compound & symmetry & case & method & remark & result & measured \\
\hline
PdHfO$_3$ & R$\bar{3}$ & with the lattice vectors of NiHfO$_3$ & DFT (PBE) & - & electronic density of states near the Fermi level (within about 0.2 eV) 0.898 states/eV per atom & - \\
GaAlO3 & Cm & -2% biaxial strain in the (100) plane & SevenNet-l3i5 (machine-learned potential) & - & average volume per atom 10.1 Å³/atom & - \\
V$_2$MnCoAs$_2$ & R3m & (11$\bar{2}$0) in-plane biaxial strain of -4.5%, no out-of-plane cell relaxation & DFT (PBE) & - & lowest q = 0 optical phonon frequency ν$_{opt}$ (minus sign if imaginary) 149.1 cm-1 & - \\
HfZr$_2$TiO$_8$ & P$\bar{4}$2m & -1.5% isotropic strain within the (001) plane & DFT (PBE) & - & average volume per atom 10.8 Å³/atom & - \\
In$_4$Se$_3$S & P3m1 & - & r2SCAN+D4 & doubtful: it includes the strain energy of another functional's geometry & formation energy per atom -0.68 eV/atom & - \\
hexagonal ZnSe & - & -2.4% isotropic strain within the (10$\bar{1}$0) plane & Stillinger-Weber (force field) & - & average volume per atom 22.2 Å³/atom & unstrained ZnSe (P63mc): volume 22.39 Å³/atom (diffraction) \\
TiMo$_3$S$_4$Se$_4$ & Pmm2 & +2% isotropic strain within the (010) plane & GFN1-xTB (tight binding) & doubtful: it relaxed to a cell whose proportions differ from the given one's by over 8% & electronic density of states near the Fermi level (within about 0.4 eV) 0.400 states/eV per atom; strain energy E$_s$ -2.523 meV per atom; half-trace of the in-plane stress tensor (compression negative) 2.857 GPa & - \\
hexagonal delafossite CuScO$_2$ & - & -3% isotropic strain within the (0001) plane & DFT (PBE) & - & average volume per atom 12.5 Å³/atom & unstrained CuScO2 (P63/mmc): volume 12.78 Å³/atom (200 K, diffraction) \\